Task: estimate the DFT-PBEsol result for rock-salt TiN (P = 3 GPa) (remark: without LO-TO splitting).
Answer: top zone-centre optical mode 548 cm^-1

Q: What does DFT-PBEsol give for ZrS2 [Fm-3m, no. 225] (remark: without LO-TO splitting)?
A: The top zone-centre optical mode is 270 cm^-1.
As measured, ZrS2 (1T trigonal (phase I), P-3m1) has a highest zone-centre phonon of 332.7 cm⁻¹ (powder, Raman scattering).

Task: estimate the DFT-PBEsol result for 2H-SiC (ε_biax = +0.75% in the (10-10) plane) (remark: without LO-TO splitting).
Answer: top zone-centre optical mode 811 cm^-1
In the lab, unstrained SiC (3-layer polytype, F-43m) shows a highest zone-centre phonon of 795 cm⁻¹ (Raman).

Task: estimate the DFT-PBE result for In3GaSbP3 [R3m, no. 160] (remark: without LO-TO splitting).
Answer: top zone-centre optical mode 295 cm^-1

Task: estimate the DFT-PBEsol result for MgBe2N2 [P-3m1] (remark: without LO-TO splitting).
Answer: top zone-centre optical mode 793 cm^-1

Task: estimate the PET-OMAD-S (machine-learned potential) result for orthorhombic PtSi (ε_biax = +2% in the (001) plane) (remark: without LO-TO splitting).
Answer: top zone-centre optical mode 408 cm^-1

Q: What does SevenNet-l3i5+D3(BJ) (machine-learned potential) give for HfGeO4 [P2/c, no. 13] (remark: without LO-TO splitting)?
A: The top zone-centre optical mode is 833 cm^-1.

Task: estimate the PBE+D3(BJ) result for 1T-SnSe2 [P-3m1] (-2.25% uniaxial strain along [0001]) (remark: without LO-TO splitting).
Answer: top zone-centre optical mode 238 cm^-1

Q: What does rigid-ion Morse (force field) give for Sn3SiO8 [Cmmm, no. 65] (remark: without LO-TO splitting)?
A: The top zone-centre optical mode is 908 cm^-1.

Q: What does PET-OMat-S (machine-learned potential) give for In2AlAs3 [I-4m2, no. 119] (ε_biax = -3.6% in the (110) plane) (remark: without LO-TO splitting)?
A: The top zone-centre optical mode is 337 cm^-1.

Q: What does DFT-PBEsol give for YNaOS [P3m1] (on the lattice of YAgOS) (remark: without LO-TO splitting)?
A: The top zone-centre optical mode is 648 cm^-1.

Q: What does PET-OMat-S (machine-learned potential) give for TiNb2TaC4 [P2/m] (remark: without LO-TO splitting)?
A: The top zone-centre optical mode is 691 cm^-1.